At the rVV10 level, C14H24N2NiO15P4 [C2/c, monoclinic] (under 4 GPa) shows a cell volume per atom of 8.3 Å3/atom. Experimentally, C14H24N2NiO15P4 (C2/c) at ambient pressure has a volume of 9.56 Å³/atom (293 K, diffraction).
At the GGA-PBEsol level, YNi5Al2 [I4/mmm] shows a cell volume per atom of 12.8 Å3/atom.
According to GGA-PBEsol, EuCo2Sb2 [I4/mmm] has a cell volume per atom of 19.5 Å3/atom.
According to SevenNet-0 (machine-learned potential), SnSi2O6 [C222, orthorhombic] (ordered, space group P2, 67% unlike pairs) has a cell volume per atom of 16.7 Å3/atom.
According to GGA-PBEsol, RuCu4Au4 [I4/mmm] has a cell volume per atom of 14.3 Å3/atom.
At the r²SCAN level, WC [P4/nmm] shows a cell volume per atom of 10.5 Å3/atom. When WC (P-6m2) is measured, the volume is 10.38 Å³/atom (300 K, diffraction).
At the r²SCAN+rVV10 level, C32H34N2O2S2 [P-1, triclinic] (under 3 GPa) shows a cell volume per atom of 7.7 Å3/atom. Measurements on C32H34N2O2S2 (P-1) at ambient pressure find a volume of 9.44 Å³/atom (173 K, diffraction).
At the r²SCAN level, Ga2Sb4N3P3 [P3m1, trigonal] shows a cell volume per atom of 20.7 Å3/atom.
At the r²SCAN level, VPd5 [Cmmm, orthorhombic] (under biaxial strain of -1.6% in the (100) plane) shows a cell volume per atom of 14.5 Å3/atom.
According to EAM (force field), NiPtCu6 [P4/nmm, tetragonal] has a cell volume per atom of 11.7 Å3/atom.
At the r²SCAN+D3(BJ) level, C4H3N3 [Pc, monoclinic] (uniaxial strain ε = +4.5% along [001]) shows a cell volume per atom of 10.5 Å3/atom. In the lab, unstrained C4H3N3 (Pc) shows a volume of 10.74 Å³/atom (158 K, diffraction).
At the GGA-PBEsol level, Cs2UI6 [P-3m1, trigonal] shows a cell volume per atom of 44.6 Å3/atom.
According to PET-MAD-S 1.6 (machine-learned potential), SrMg2AlGe [I4mm, tetragonal] has a cell volume per atom of 24.4 Å3/atom.
At the HSE level, PbMg3SeTe3 [Pmm2] shows a cell volume per atom of 35.0 Å3/atom.
According to GGA-PBEsol, BaCuGe2 [R-3m] has a cell volume per atom of 22.2 Å3/atom.
According to HSE, Ta5Mn4Ni [P4/mmm] has a cell volume per atom of 14.2 Å3/atom.